Computed values

At the HSE06 hybrid DFT level, Si3CGe2 (I-4m2) ([110] axis strained uniaxially by -2.4%) shows a volume per atom of 16.9 Å³/atom.
According to HSE06 hybrid DFT, Ta3MoSi2C2 (P3m1) has a volume per atom of 13.4 Å³/atom.
According to LAK, BaScAu2 (P4/mmm) has a volume per atom of 26.2 Å³/atom.
According to MACE-MPA-0+D3(BJ) (machine-learned potential), CaBiAsO6 (P312) (+0.5% (11-20) biaxial strain) has a volume per atom of 13.4 Å³/atom.
At the OFR2 level, Ag3PSe4 (P-43m) shows a volume per atom of 24.6 Å³/atom.
At the HSE06 hybrid DFT level, Nb3Ir2NiZnAl2 (Amm2) shows a volume per atom of 15.0 Å³/atom.
According to GFN1-xTB (tight binding), PbSe2 (I4/mcm) (at 1.5 gigapascals) has a volume per atom of 23.0 Å³/atom.
According to r²SCAN+D3(BJ), ordered Cd0.5Mg0.5S0.5Se0.5 (Pm) has a volume per atom of 25.3 Å³/atom.
At the DFT (PBEsol) level, Ti2WAl3 (Cmmm) shows a volume per atom of 15.4 Å³/atom.
At the PET-OMat-S (machine-learned potential) level, HfCoNiSi3 (R3m) (at 8 gigapascals) shows a volume per atom of 13.9 Å³/atom.
According to optB86b-vdW, NbNiSi (P-62m) has a volume per atom of 13.5 Å³/atom.
At the r2SCAN meta-GGA level, HgMoO4 (C2/c) ([100] axis strained uniaxially by +1.6%) shows a volume per atom of 13.7 Å³/atom. In experiments on unstrained HgMoO4 (C2/c), the volume is 13.58 Å³/atom (diffraction).
At the PET-OMAD-S (machine-learned potential) level, ordered SnSi1.5Ge0.5C2 (R3m) (at 1.5 gigapascals) shows a volume per atom of 14.2 Å³/atom.
At the GFN1-xTB (tight binding) level, In5As4Sb (R3m) shows a volume per atom of 29.4 Å³/atom.
According to r²SCAN+SOC, LuAgSn (P6_3mc) has a volume per atom of 22.7 Å³/atom.
According to HISS, AgCuF6 (R-3) (-1.2% (11-20) biaxial strain) has a volume per atom of 12.5 Å³/atom.
At the r2SCAN meta-GGA level, Cs2PbSb2 (Ibam) shows a volume per atom of 49.6 Å³/atom.
According to r2SCAN meta-GGA, TaIr2Cu (I4/mmm) has a volume per atom of 14.4 Å³/atom.
At the r²SCAN+rVV10 level, NbCo5 (Cmmm) shows a volume per atom of 11.6 Å³/atom.
At the PET-OMat-S (machine-learned potential) level, ZrAuGa (P6_3/mmc) shows a volume per atom of 18.3 Å³/atom.
At the DFT (PBEsol) level, Os2O5 (C2/m) shows a volume per atom of 12.9 Å³/atom.
According to r²SCAN+rVV10, Co2NiSi3P6 (C2) (at 8 gigapascals) has a volume per atom of 15.4 Å³/atom.
According to r²SCAN0+SOC, ordered K0.5Rb1.5ZnSe2 (Cm) has a volume per atom of 31.5 Å³/atom.
At the r2SCAN meta-GGA level, Zr3Si (Pm-3n) shows a volume per atom of 20.1 Å³/atom.